Simulation summary

formula & space group & system & functional & remark & result & experimental value \\
\hline
CsNa$_2$BiBr$_6$ & R3, no. 146 & - & r2SCAN+D4 & - & volume 34.8 Å³/atom & - \\
TiAl2 & Cmmm & - & EAM (force field) & - & volume 17.1 Å³/atom & volume = 16.09 Å³/atom (diffraction) \\
Mo2CrS2Se4 & P3m1 & -3% biaxial strain in the (0001) plane & r2SCAN+rVV10 & not the ground state; doubtful: the gap is so narrow that the bands may be crossed or inverted & calculated smallest direct gap 0.041 eV & - \\
Ti$_6$AgTe$_2$ & P$\bar{6}$2m, no. 189 & - & PBEsol & without LO-TO splitting & highest zone-center phonon 290 cm-1 & - \\
KB3S5 & P1 & +2.4% uniaxial strain along [010], other dimensions held & MACE-MPA-0 (machine-learned potential) & - & energy relative to the unstrained cell 4.693 meV/atom; uniaxial stress, positive in tension 2.833 GPa & - \\
YLu3Sb2Te2 & Cm & - & r2SCAN & - & lowest optical phonon at the zone centre (negative if imaginary) 63.14 cm⁻¹ & - \\
HgGeS & P3m1, no. 156 & -2.4% biaxial strain in the (0001) plane & r2SCAN+rVV10 & without LO-TO splitting & highest zone-center phonon 394 cm-1 & - \\
KGeBi & R3m, no. 160 & on the lattice of KGeSb & HSE06 & - & calculated smallest direct gap 0.480 eV & - \\
W$_2$GaC & P6$_3$/mmc, no. 194 & - & r2SCAN & - & volume 13.2 Å³/atom & - \\
CuGa3As2Se2 & P-4m2 & - & PBEsol & - & lowest optical phonon at the zone centre (negative if imaginary) 55.28 cm⁻¹ & - \\
Rh$_2$PdZn$_3$ & P4/mmm, no. 123 & -0.5% biaxial strain in the (100) plane & HSE06 & - & density of states within about 0.2 eV of the Fermi level 0.289 states/eV per atom; energy relative to the unstrained cell 0.457 meV/atom; mean in-plane stress, positive in tension -1.128 GPa & - \\
Rh$_5$Mg & Cmmm, no. 65 & - & LDA & - & volume 13.6 Å³/atom & - \\
MgY$_3$N & Pm$\bar{3}$m, no. 221 & - & PET-OMAD-S (machine-learned potential) & without LO-TO splitting & highest zone-center phonon 353 cm-1 & - \\
CdSnAs2 & P-4m2 & +2.4% biaxial strain in the (001) plane, other dimensions held & PET-OMat-S (machine-learned potential) & - & energy relative to the unstrained cell 9.378 meV/atom; mean in-plane stress, positive in tension 2.066 GPa & - \\
Cu2ZnCl4 & I-42m & - & PBEsol & - & formation energy -0.75 eV/atom & - \\
WRu$_4$Al$_3$ & I4/mmm, no. 139 & - & MACE-MPA-0 (machine-learned potential) & - & lowest optical phonon at the zone centre (negative if imaginary) 117.3 cm⁻¹ & - \\